Computed values

WMoPtSi3 (Amm2) by MACE-MPA-0 (machine-learned potential) → Voigt–Reuss–Hill shear modulus 77.44 GPa, Young's modulus (Voigt–Reuss–Hill average) 209.3 GPa, isotropic Poisson ratio (VRH) 0.351, aggregate compressional wave velocity V_P 5.584 km s⁻¹, polycrystalline shear wave velocity 2.675 km s⁻¹, Debye temperature from elastic constants 369.0 K
F6KMg2Rb (Fm-3m) by GGA-PBE → Voigt–Reuss–Hill shear modulus 42.10 GPa, Young's modulus (Voigt–Reuss–Hill average) 104.1 GPa, elastic tensor component C11 115.7 GPa, elastic tensor component C12 40.64 GPa, elastic tensor component C44 45.45 GPa
indium monotelluride (InTe) (Pnnm) by DFT-LDA (remark: doubtful) → Voigt–Reuss–Hill shear modulus 16.21 GPa, Young's modulus (Voigt–Reuss–Hill average) 41.68 GPa, isotropic Poisson ratio (VRH) 0.285, aggregate compressional wave velocity V_P 2.812 km s⁻¹, polycrystalline shear wave velocity 1.541 km s⁻¹, Debye temperature from elastic constants 165.6 K; vs experiment: InTe (I4/mcm): Debye temperature 169 K (single crystal, calorimetric, T^3 term of the specific heat)
Be3CdHgSe5 (Imm2) by PET-MAD-S 1.6 (machine-learned potential) → Voigt–Reuss–Hill shear modulus 32.20 GPa, Young's modulus (Voigt–Reuss–Hill average) 82.59 GPa, isotropic Poisson ratio (VRH) 0.282, aggregate compressional wave velocity V_P 4.321 km s⁻¹, polycrystalline shear wave velocity 2.379 km s⁻¹, Debye temperature from elastic constants 284.1 K